DFT results

Crystal	Symmetry	Functional	Remark	Result	observed
NdTe2 (neodymium ditelluride)	P4/nmm	optB88-vdW	-	lattice constant a 4.535 Å; lattice constant c 9.113 Å	a = 4.413, c = 9.026 Å (diffraction)
K2ReH9 (potassium nonahydridorhenate)	P-62m	revPBE	-	volume 13.3 Å³/atom	volume 12.30 Å³/atom (diffraction)
CuSe3Br	Pmna	r2SCAN+D4	-	computed band gap 1.14 eV	CuSe3Br (phase not stated): optical gap 2.0 eV (single crystal, 298 K, approximate value, spectral reflectance)
C15 LaRh2	Fd-3m	PBE0	-	magnetic moment 0.00 μB/atom	-
Bi2Fe4O9	Pbam	revTPSS	-	volume 13.5 Å³/atom	volume 13.34 Å³/atom (diffraction)
O'3-sodium nickel oxide	-	r2SCAN0	in its own antiferromagnetic order	magnetic moment 0.00 μB/atom	-
LaNi12B6	Cmc21	BLYP	-	spin moment of Ni 0.00 μB	-
GdScS3	Pnma	rev-vdW-DF2	in its own antiferromagnetic order	magnetic moment 0.00 μB/atom	-
RbY(TeO3)2	Pnma	revPBE+D3	-	computed least direct gap 3.04 eV	-
scheelite-type sodium periodate	I41/a	r2SCAN+rVV10	-	lattice constant a 5.265 Å; lattice constant c 11.686 Å	a = 5.32, c = 11.93 Å (scheelite type)
gamma'-MoC	P63/mmc	B3LYP	-	formation energy 0.21 eV/atom	MoC (phase not stated): formation enthalpy -2 kcal/mol (298 K)
Ba3Sr2Ti5O15	C2/m	DFT-HSE06	-	computed band gap 3.29 eV	Ba0.6Sr0.4TiO3 (alloy, Pm-3m): optical gap 3.1 eV (ceramic, UV-vis absorption)
MoSi2-type Hf2Cu	I4/mmm	DFT-r2SCAN	-	lattice constant a 3.155 Å; lattice constant c 11.115 Å	a = 3.17, c = 11.133 Å (MoSi2 type)
half-Heusler LuPtBi	-	r2SCAN+D3	-	volume 23.8 Å³/atom	-
iseite (Mn2Mo3O8)	-	rVV10	-	lattice constant a 5.868 Å; lattice constant c 10.176 Å	a = 5.8, c = 10.242 Å (single crystal, single-crystal X-ray diffraction)
rock-salt BaSe	Fm-3m	vdW-DF-cx	-	bulk modulus 40 GPa	bulk modulus 39.6 GPa (298 K, isothermal)